GaAl2P2As (space group P3m1), +2% uniaxial strain along [11-20], other dimensions held / HSE06 / computed band gap 2.05 eV
AgYOS (space group R-3m), lattice parameters set to YAgOSe values / GW (G₀W₀@HSE06) / computed band gap 2.12 eV
CaC2 (space group P42/mnm) / HSE06 / computed band gap 3.10 eV
ZnCd4SSeTe3 (space group Cm), on the lattice of Mg4ZnSSeTe3 / PBEsol / computed band gap 0.44 eV
cuprite (Cu2O), +0.75% strain applied along the [111] axis / HSE06 / computed band gap 2.05 eV; vs experiment: unstrained Cu2O (cuprite, Pn-3m): band gap = 2.17 eV
SnAuCu (space group F-43m) / GAM / computed band gap 0.00 eV
CdNa4N2 (space group R-3m) / rMS-RPBEl / computed band gap 0.57 eV
Nb2TiBaO8 (space group P-3m1), +1.5% strain applied along the [11-20] axis / DD-r²SCANH / computed band gap 5.67 eV
TaLi7O6 (space group R3) / HSE06 / computed band gap 5.65 eV
GeHfO3 (space group R3m) / r2SCAN / computed band gap 4.03 eV
Al4In2Ag3Li3Se12 (space group I-4) / M06-SX / computed band gap 2.79 eV
GaNaO2 (space group I-42d), biaxially strained by -3% in the (100) plane, cell otherwise fixed / HSE06 / computed band gap 4.71 eV
MoSi5Sn6 (space group P3m1) / r²SCAN+D3(BJ) / computed band gap 0.00 eV
In3BiTe6 (space group R3m) / r²SCAN+rVV10 / computed band gap 0.00 eV
TiPt2In (space group P4/mmm), on the lattice of ScPt2In / PBEsol+DMFT / computed band gap 0.00 eV
CrB-type VB, -1.2% isotropic strain within the (100) plane / PBEsol+DMFT / computed band gap 0.00 eV; vs experiment: unstrained VB (Cmcm): band gap = 0 eV (metallic, no gap)
α-GeTe (space group R3m), under 2 GPa / r2SCAN / computed band gap 0.45 eV; vs experiment: GeTe (R3m) at ambient pressure: optical gap = 0.8 eV (crystalline, approximate absorption edge, probably Burstein-shifted above the true gap)
B2 NiAl (space group Pm-3m), +4.5% shear strain between [001] and [110] / PBEsol+DMFT / computed band gap 0.00 eV; vs experiment: unstrained NiAl (CsCl structure, Pm-3m): band gap = 0 eV (metallic, no gap)
SnWS4 (space group P-6m2) / r²SCAN0 / computed band gap 1.34 eV
Zn2GeSiAs4 (space group I-4) / PBEsol / computed band gap 0.62 eV
ScCuSe2 (space group C2/m) / HSE06 / computed band gap 1.63 eV
ordered Sc0.5Al0.5N (space group P3m1), biaxially strained by -2.4% in the (0001) plane, cell otherwise fixed / HSE06 / computed band gap 4.17 eV
CdCaOTe (space group P63mc) / HSE06 / computed band gap 1.37 eV
RhZrAs (space group F-43m) / LDA / computed band gap 1.17 eV
CuNiRhZr (space group Pmmm) / PBEsol / computed band gap 0.00 eV
TiAs (space group P-6m2), biaxially strained by -3% in the (0001) plane, cell otherwise fixed / TPSS / computed band gap 0.00 eV; vs experiment: unstrained TiAs (P63/mmc): band gap = 0 eV (metallic, no gap)
SiS2 (space group P3221), under 3 GPa / r²SCAN-L / computed band gap 2.43 eV
InAgCl4 (space group I-4), lattice parameters set to NaInCl4 values / HSE06 (remark: doubtful: it relaxed to a cell whose proportions differ from the given one's by over 8%) / computed band gap 3.91 eV
h-BN, applied [0001]–[1-100] shear of +4.5% / evGW@r²SCAN / computed band gap 6.66 eV; vs experiment: unstrained BN (hexagonal, P63/mmc): band gap = 6.4 eV (approximate)
Al2MgO4 spinel, biaxially strained by -3% in the (110) plane, cell otherwise fixed / DSH / computed band gap 9.61 eV
ZnLaMg2P3 (space group P63/mmc) / CAM-B3LYP / computed band gap 3.84 eV
ordered Sc0.75Al0.25N (space group Pm-3m), under 10 GPa / GW (G₀W₀@HSE06) / computed band gap 1.68 eV